Computed values

crystal & space group & case & method & remark & result & experimental value \\
\hline
SrCrF6 & R-3 & - & r2SCAN meta-GGA & without LO-TO splitting & highest phonon wavenumber at q = 0 (without LO–TO splitting) 618 cm^-1 & - \\
BeNaAs & P6$_{3}$/mmc & - & r2SCAN meta-GGA & - & calculated bandgap 1.67 eV & - \\
TeO2 & P212121 & - & PET-MAD-S 1.6 (machine-learned potential) & - & average lattice thermal conductivity at room temperature 2.418 W/(m·K); isotropic average of the lattice thermal conductivity tensor at room temperature in the absence of isotopic disorder 2.428 W/(m·K) & TeO2 (paratellurite, P41212): thermal conductivity 3 W/(m K) (single crystal) \\
Sc$_{3}$AsS$_{2}$Se$_{4}$ & Cm & +2.25% uniaxial deformation along [010] & MACE-MPA-0+D3(BJ) (machine-learned potential) & - & ΔE vs. the undeformed cell 3.123 meV per atom; applied uniaxial stress (σ > 0 for tension) 2.022 GPa & - \\
Pt$_{2}$CdZnMg$_{2}$O$_{8}$ & Imm2 & - & r2SCAN meta-GGA & - & V/N 11.6 Å³/atom & - \\
TaLa$_{2}$NaS$_{3}$O$_{3}$ & Pc & - & DFT (PBEsol) & - & formation energy per atom -2.37 eV/atom & - \\
InRh$_{2}$Mg & P4/mmm & - & HSE06 hybrid DFT & - & calculated bandgap 0.00 eV & - \\
Ba2BiTaO6 & R-3 & at 10 GPa & HSE06 hybrid DFT & - & calculated lowest direct band-gap energy E$_{dir}$ 3.416 eV & Ba2BiTaO6 (R-3): band gap 3.2 eV (film, 40 nm, optical absorption) \\
SnCd$_{2}$SiAs$_{4}$ & I$\bar{4}$ & - & r2SCAN+D3(BJ)-ATM & - & formation energy per atom -0.19 eV/atom & - \\
Ga$_{2}$In$_{2}$S$_{3}$Te & P3m1 & - & HLE17 & - & hole effective mass m$_{h}$* harmonically averaged over directions 0.332 mₑ & - \\
AlTe & Fm$\bar{3}$m & - & HSE06+D3(BJ) & - & near-Fermi-level density of states (DOS, window half-width ≈ 0.2 eV) 0.386 states/eV per atom; ⟨v$_{F}$⟩ 11.13 10⁵ m/s & - \\
AlGa$_{2}$PSb$_{2}$ & Imm2 & - & DFT (PBEsol) & - & compression modulus 61 GPa & - \\